Compound & Symmetry & System & Theory & Mean atomic volume [Å³/atom] & expt. \\
\hline
CsCrW$_{2}$O$_{8}$ & Pccm & - & PBE+U & 15.8 & - \\
ordered In$_{0.25}$Ga$_{0.75}$Sb & Amm2 & - & r²SCAN & 30.4 & - \\
Ge$_{4}$WSnO$_{8}$ & P2/m & - & PBE & 14.6 & - \\
rutile SnO$_{2}$ & - & uniaxially strained by +3% along [001] & rigid-ion Morse (force field) & 12.1 & unstrained SnO2 (P42/mnm): volume 11.97 Å³/atom (diffraction) \\
ordered Cd$_{0.875}$Zn$_{0.125}$S & P3m1 & - & Stillinger-Weber (force field) & 24.1 & - \\
Pb2SnI6 & P-3m1 & +3% biaxial strain in the (0001) plane & LDA & 38.6 & - \\
η-AuSn$_{4}$ & Ccce & - & PBE & 26.7 & AuSn4 (Aea2): volume 24.84 Å³/atom (diffraction) \\
Ru$_{3}$CN$_{2}$ & Amm2 & - & PET-OMat-S (machine-learned potential) & 10.8 & - \\